Simulation summary

Calculations on Y2VAsO8 (100) in I-4m2 (film thickness 7.1 Å) with HSE06 yield a calculated smallest direct gap of 5.254 eV.
With HSE06, we obtain for the v_Bi× defect (site 2 of 2) in ZrPd12Bi3 in P4/mmm (32-atom simulation cell) a density of states within about 0.4 eV of the Fermi level of 0.327 states/eV per atom.
With r²SCAN, we obtain for the (001) surface of LaRhGe in C2/m (20.7 Å film) a surface energy of 0.9 J/m2.
With r²SCAN, we obtain for a neutral Hf-on-Zr antisite in HfZr2TiSi8 in Amm2 (36-atom cell) a mean outward shift of the defect site's first shell of neighbours of -0.009 Å and a largest shift of a host atom of 0.012 Å.
As measured, InSb (F-43m) has a bulk modulus of 47 GPa (zincblende). Calculations on InSb (indium monoantimonide) with PBEsol yield a bulk modulus of 43 GPa.
With LDA, we obtain for Pt3Cu4Al in R3m a density of states within about 0.4 eV of the Fermi level of 0.564 states/eV per atom.
Calculations on TaNi2Au in Fmmm with r²SCAN yield a bulk modulus of 228 GPa.
With PBEsol, we obtain for the As_Sb defect in ZrPd2Sb in P63/mmc (substituted fraction x = 1/8) a density of states within about 0.4 eV of the Fermi level of 0.558 states/eV per atom.
As measured, CdTe (F-43m) has a volume of 34.01 Å³/atom (diffraction). With PBEsol, we obtain for wurtzite cadmium(II) telluride a volume of 34 Å³/atom.
Calculations on MnPdP in P4/nmm with HSE12s yield a density of states within about 0.2 eV of the Fermi level of 0.358 states/eV per atom, a spin polarisation near the Fermi level of 22.11 % and a largest spin moment on one atom of 3.480 μB.
With r²SCAN, we obtain for the Cu_i× defect in CsRhSe2 in R3m (28-atom supercell, referenced to the pure elements) a formation energy of 1.8 eV.
Calculations on CaNbB4 (11-20) in P6/mmm (film thickness 4.6 Å) with r²SCAN yield a mean distance to the nearest neighbour of 1.993 Å, a distance between the film's outermost nuclei of 4.001 Å and a shortest distance between two atoms of 1.664 Å.
With HSE06, we obtain for Hf substituting for Ti in MgTi3N in R-3m (1 in 21) a substitution energy of 0.3 eV.
Calculations on Y4SiPTeSe in P2/m with r²SCAN yield a mean distance from Se to its 6 nearest neighbours of 3.026 Å and a mean distance from Te to its 6 nearest neighbours of 3.080 Å.
Calculations on CuAlTe2 (copper aluminium ditelluride) in Fdd2 with r²SCAN yield a hole mass (harmonic mean over directions) of 0.324 m_e.
Calculations on In substituting for Ti in AlB2-type TiB2 in P6/mmm (1 in 8) with rMS-RPBEl yield a density of states within about 0.4 eV of the Fermi level of 0.154 states/eV per atom.